Calculated properties

We ran PBEsol on trigonal LaMnSbO6 [P312] (remark: without LO-TO splitting) and found that its highest phonon wavenumber at q = 0 (without LO–TO splitting) is 669 1/cm.
When orthorhombic LaAuTe2 [Pnnm] is calculated with PET-OMat-S (machine-learned potential), the cell volume per atom is 35.5 Å³ per atom.
When tetragonal Hg2SnSiP4 [I-4] is calculated with N12, the directional harmonic mean hole mass ⟨1/m_h*⟩⁻¹ is 0.207 m₀.
We ran MEAM (force field) on L12 MnNi3 [Pm-3m] and found that its cell volume per atom is 11.3 Å³ per atom. Experiment gives it a volume of 11.60 Å³/atom (diffraction).
We ran PBEsol on rhombohedral In6WO12 [R-3] (uniaxial [0001] strain of -3.6%) (remark: without LO-TO splitting) and found that its highest phonon wavenumber at q = 0 (without LO–TO splitting) is 827 1/cm.
When orthorhombic LaAuO3 [Ama2] is calculated with LDA, the ΔH_f is -2.25 eV atom⁻¹.
When cubic TiAgSn [F-43m] is calculated with PET-OMat-S (machine-learned potential) (remark: not the ground state), the ΔH_f is 0.07 eV atom⁻¹.
We ran PBEsol on monoclinic InGaSTe2 [Cc] and found that its min. optical phonon freq. at Γ (imag. as negative) is 35.61 1/cm.
We ran HSE06 on L10 TiAl (+2.4% shear, axes [001] and [110]) and found that its min. optical phonon freq. at Γ (imag. as negative) is 269.6 1/cm.
We ran HSE06 on Mg3Zn3S2Te4 [P1] and found that its calculated VBM–CBM gap is 2.15 eV.
We ran HSE06+BSE on tetragonal MgBe2ZnS4 [P-42m] and found that its n_BSE(589 nm) is 2.436.
We ran r2SCAN on monoclinic PbSn2ZnSe2S2 [Cm] and found that its cell volume per atom is 27.2 Å³ per atom.
We ran PBEsol on trigonal Fe3Al2Pb [P-3m1] and found that its C13 is 115.8 GPa, its C33 is 258.0 GPa, its C44 is 82.30 GPa, its largest atomic spin magnetic moment is 0.586 Bohr magnetons, its Hill-averaged Poisson ratio is 0.293 and its longitudinal sound velocity v_l (polycrystalline) is 5.573 km/s.
When MgZnS2 [P-4m2] is calculated with RPA@r²SCAN, the ΔH_f is -1.42 eV atom⁻¹.
We ran PBEsol on rhombohedral La2O3 [R-3c] and found that its cell volume per atom is 17.2 Å³ per atom. In experiments on La2O3 (Ia-3), the volume is 18.62 Å³/atom (diffraction).
We ran PBEsol on hexagonal AuCoTe2 [P63/mmc] and found that its ΔH_f is -0.05 eV atom⁻¹.
When hexagonal PbS2 [P63mc] is calculated with LDA, the average DOS within approximately ±0.4 eV of the Fermi level is 0.365 states/eV per atom.
When rhombohedral BaMgAu2 [R-3m] is calculated with HSE03, the average DOS within approximately ±0.2 eV of the Fermi level is 0.449 states/eV per atom, the average Fermi velocity is 7.029 10⁵ m/s, the Hill-averaged shear modulus G_H is 19.64 GPa, the VRH Young's modulus is 51.15 GPa, the C11 is 81.93 GPa and the C12 is 37.73 GPa.
We ran LDA on trigonal LaY2NC2 [P-3m1] and found that its calculated VBM–CBM gap is 0.00 eV.
When monoclinic Al3P2As [Cm] is calculated with r2SCAN, the ΔH_f is -0.70 eV atom⁻¹.
When orthorhombic RbO2Cl [Cmcm] is calculated with PBEsol, the cell volume per atom is 19.8 Å³ per atom.
We ran TM on monoclinic SrZrP2O8 [C2/m] and found that its average electron effective mass is 1.85 m₀.
When monoclinic Mg3Zn3GeO8 [C2/m] is calculated with SevenNet-l3i5 (machine-learned potential), the ΔH_f is -1.95 eV atom⁻¹.
When tetragonal MoGaO4 [I41md] is calculated with PBEsol, the C13 is 164.0 GPa, the C33 is 412.2 GPa, the C44 is 100.4 GPa, the largest atomic spin magnetic moment is 0.513 Bohr magnetons, the Hill-averaged Poisson ratio is 0.325 and the longitudinal sound velocity v_l (polycrystalline) is 7.463 km/s.
When tetragonal NaInSnO4 [I-4] (in the unit cell of NaInGeO4) is calculated with r2SCAN (remark: without LO-TO splitting), the highest phonon wavenumber at q = 0 (without LO–TO splitting) is 740 1/cm.
When hexagonal ZrGa2 [P6/mmm] is calculated with WC+SOC (remark: doubtful), the average Fermi velocity is 4.746 10⁵ m/s.
When tetragonal Ti2PdAu3 [P4mm] is calculated with OFR2, the cell volume per atom is 16.1 Å³ per atom.
We ran HSE06 on tetragonal NbCu2 [I4/mmm] (in the unit cell of NbPt2) and found that its average DOS within approximately ±0.2 eV of the Fermi level is 0.602 states/eV per atom and its average Fermi velocity is 4.025 10⁵ m/s.
When rhombohedral CsRbHCl [R3m] (+0.8% equibiaxial strain in (0001)) is calculated with MS-PBEl, the cell volume per atom is 38.5 Å³ per atom.
When cubic MgLaCu2 [Fm-3m] is calculated with optB88-vdW, the cell volume per atom is 19.7 Å³ per atom.
When rhombohedral In3Ga2AsSb4 [R3m] is calculated with WC (remark: doubtful: it includes the strain energy of another functional's geometry), the ΔH_f is -0.10 eV atom⁻¹.
We ran r2SCAN on cubic CsRbS [F-43m] and found that its ΔH_f is -1.21 eV atom⁻¹.